In experiments on unstrained Si3N4 (P63/m), the volume is 10.39 Å³/atom (150 K, diffraction). β-Si3N4 in P63/m (-2.4% biaxial strain in the (0001) plane) was studied in DFT-LDA, where its atomic volume equals 9.9 Å³/atom. As measured, Si (Fd-3m) has a volume of 20.02 Å³/atom (diffraction). Within PBE+D2, elemental silicon-I is found to have an atomic volume of 19.8 Å³/atom. Within DFT (PBEsol), LiCuO2 in C2/m, No. 12 (at p = 10 GPa) is found to have an atomic volume of 8.4 Å³/atom. In experiments on unstrained La2O3 (Ia-3), the volume is 18.62 Å³/atom (diffraction). Within PET-MAD-S 1.6 (machine-learned potential), A-type lanthanum(III) oxide (-3% biaxial strain parallel to (0001)) is found to have an atomic volume of 15.8 Å³/atom. YInSi2O7 in C2 (-2% uniaxial strain along [001]) was studied in PET-OMat-S (machine-learned potential), where its atomic volume equals 12.8 Å³/atom. yttrium monochloride in R-3m, No. 166 was studied in rev-vdW-DF2, where its atomic volume equals 27.4 Å³/atom. In experiments on CoSi2 (Fm-3m) at ambient pressure, the volume is 12.87 Å³/atom (diffraction). fluorite-type cobalt disilicide in Fm-3m, No. 225 (at p = 4 GPa) was studied in DFT (PBEsol), where its atomic volume equals 12.4 Å³/atom. When unstrained Ge (Fd-3m) is measured, the volume is 22.63 Å³/atom (diffraction). Within Tersoff (force field), R8 Ge in R-3 (+1.6% biaxial strain in the (0001) plane) is found to have an atomic volume of 22.5 Å³/atom. SnSi6Ge7 in C2, No. 5 (+0.5% biaxial strain parallel to (100)) was studied in DFT (PBEsol), where its atomic volume equals 22.3 Å³/atom. Fe3Co2Ni in P4/mmm was studied in SevenNet-l3i5 (machine-learned potential) (remark: doubtful: it relaxed to a cell whose proportions differ from the given one's by over 8%), where its atomic volume equals 11.5 Å³/atom. NbWAl10 in R-3, No. 148 (+1% uniaxial strain parallel to [0001]) was studied in PET-OMat-S (machine-learned potential), where its atomic volume equals 15.9 Å³/atom. Within DFT (PBE), Ni5Te8 in P-3m1 is found to have an atomic volume of 21.9 Å³/atom.